Zr3GeO8 in I-42m, Mn substituting for Zr (8-fold site), 1 in 6
functional: r2SCAN
remark: doubtful
theoretical HOMO-LUMO energy gap ΔE_HL: 0.736 eV

hexagonal La2O3 in P-3m1
functional: r2SCAN
cell volume per atom: 16.4 Å^3/atom
expt.: La2O3 (Ia-3): volume 18.62 Å³/atom (diffraction)

KAg2VO4 in I-42m, (100) surface, 11.6 Å film
functional: r2SCAN+D3(BJ)-ATM
E_vac − E_VBM: 5.44 eV

SnRa₂(1 1 1) in Fm3̄m, 9.8 Å film
functional: HSE06
remark: doubtful: this k-mesh is coarse for a metal
E_vac − E_VBM: 2.23 eV

AuBa₂N(112̄0) in R3̄m, 6.0 Å film
functional: HSE12s+SOC
remark: doubtful: it includes the strain energy of another functional's geometry
specific surface energy: 0.48 J/m^2

ZnPtRhNb in I4̄m2, neutral Rh antisite on the Zn site, 32-atom cell, from the pure elements
functional: HSE06
remark: doubtful: it includes the strain energy of another functional's geometry
ΔE_f: -0.32 eV

Cs4RhO4 in I4/m, (100) surface, 8.6 Å film
functional: WC
remark: not the ground state
E_vac − E_VBM: 1.19 eV

Cu₅Pt₇ in Pmm2
functional: HSE06
average DOS within approximately ±0.4 eV of the Fermi level: 0.483 states/eV per atom

In₂Pd(1 1 1) in Fm3̄m, 14.7 Å film
functional: r2SCAN
specific surface energy: 0.82 J/m^2

Ni2PtF8 in C2/m, (110) surface, 10.8 Å film
functional: HISS
remark: not the ground state
largest local spin magnetic moment μ_spin: 1.818 Bohr magnetons

Hf2Ti3Si4 in P21/c, Sc substituting for Hf, 1 in 8
functional: HSE06
average DOS within approximately ±0.4 eV of the Fermi level: 0.461 states/eV per atom

NiCrP in P6̄2m, neutral P vacancy (9-fold site), 27-atom cell
functional: PBEsol
remark: doubtful
average DOS within approximately ±0.4 eV of the Fermi level: 0.868 states/eV per atom
DOS spin polarization near E_F: 12.80 %
net spin magnetic moment per cell: 10.12 Bohr magnetons
largest local spin magnetic moment μ_spin: 2.433 Bohr magnetons